Calculated properties

compound; symmetry; case; lab value; functional; remark; calculated smallest direct gap [eV]
Ca1 O4 Zn3; Amm2, #38; (010) slab, 11.8 Å film; -; HSE06@PBE; doubtful: the cells may differ in a second way, such as a distortion that only some of them made, so their differences needn't come from the stated change; 3.070
α-quartz SiO2; P3_121, #152; (0001) slab, 5.5 Å film; bulk SiO2 (P42/mnm): optical gap = 8.75 eV (single crystal, 290 K, optical absorption threshold); HSE06+D3(BJ); -; 5.279
Pb2 Se2 Sn1 Te1; I4/mmm, #139; (110) slab, 9.2 Å film; -; r²SCAN; -; 0.391
rutile (TiO2); -; (100) slab, 11.5 Å film; bulk TiO2 (rutile, P42/mnm): smallest direct gap = 3.2 eV; HSE06; -; 3.629
ScCu3In2O6; C2/m; (010) surface, 14.8 Å film; -; r²SCAN+rVV10; -; 0.814
ordered Cd0.5Zn0.5S; P3m1, #156; (11-20) slab, 7.9 Å film; -; LDA; -; 1.960
H1 I1 Li2 O1; Pnma, #62; -; -; PW91; -; 4.527
ordered Ga0.5Al0.5N; P3m1, #156; -; -; PBE0@PBE; -; 4.540
O1 Zn1; -; -; band gap = 3.37 eV (wurtzite); r²SCAN; -; 1.222
3R-MoS2; R3m, #160; two-dimensional structure, 4 layers; -; r²SCAN+D3(BJ); -; 1.636
Al1 Ga1 In1 P3; P3m1, #156; (11-20) slab, 5.9 Å film; -; HSE06@PBE; -; 1.390
In1 Te1; R3m, #160; two-dimensional structure, 1 layer; In1 Te1 (P63/mmc): band gap = 1.8 eV (film, 2 layers, scanning tunnelling spectroscopy); HSE06@PBE; -; 2.281
wurtzite SiGe; P63mc; (10-10) surface, 16.9 Å film, hydrogen-capped; -; HSE06@PBE; -; 1.248
InGaSeTe; R3m; sheet, 1 layer; -; HSE06@PBE; -; 2.411
Al1 Ca1 La1 O4; I4mm, #107; (100) slab, 9.3 Å film; -; r²SCAN; -; 3.195
ordered Sc0.5In0.5N; R-3m, #166; (11-20) slab, 8.2 Å film; -; HSE06; -; 0.914
O2 Zr1; -; (010) surface slab, about 8 Å thick, with W for the outermost Zr; -; HSE06@PBE; -; 2.748
TaNbO5; Cm; (010) surface, 9.6 Å film; -; r²SCAN; -; 2.523
Ge4 H1; -; two-dimensional structure, with F for the outermost H; -; HSE06; -; 0.705
LiBiO3; R-3c; -; LiBiO3 (Pccn): optical gap = 1.8 eV (diffuse reflectance); HSE06@PBE; -; 1.522
CdHgSSe; P3m1; (11-20) surface, 4.3 Å film; -; PBE; -; 1.780
Br1 Cl1 Hf2 N2; R3m, #160; two-dimensional structure, 2 layers; -; r²SCAN+rVV10; -; 2.593
Cd1 Hg2 Te3; Imm2, #44; (010) slab, 13.8 Å film; -; HSE06+D3(BJ); -; 1.256
beta-GaS; -; two-dimensional structure, 4 layers; bulk GaS (P63/mmc): smallest direct gap = 2.92 eV (modulated reflectance at room temperature); HSE06@PBE; -; 2.663
Cd2 Hg1 S2 Te1; P3m1, #156; (11-20) slab, 4.3 Å film; -; HSE03; -; 2.483
hexagonal ZnTe; P6_3mc, #186; (11-20) slab, 4.2 Å film; ZnTe (P63mc): optical gap = 3.13 eV (nanostructure, 1.5 nm, (11-20) face, UV-Vis absorption); HSE06@PBE; -; 3.550
diamond cubic Si; Fd-3m; -; smallest direct gap = 3.4 eV (300 K); HSEsol; -; 3.314
Al2 Ga3 In1 Sb6; P31m, #157; (10-10) slab, 13.1 Å film; -; PBEsol; -; 0.919
Si3Ge2Sn; Imm2; -; -; PW91; -; 0.296
As3 Ga2 In1; Imm2, #44; -; -; HSEsol; -; 0.773
rock-salt CaSe; -; (001) slab, 17.9 Å film; bulk CaSe (NaCl type, Fm-3m): smallest direct gap = 4.9 eV (single crystal, 2 K, direct gap at X point); BLYP; -; 2.249
rock-salt LiCl; Fm-3m, #225; -; band gap = 9.4 eV (rock salt, mostly low-temperature values); HSEsol; -; 7.781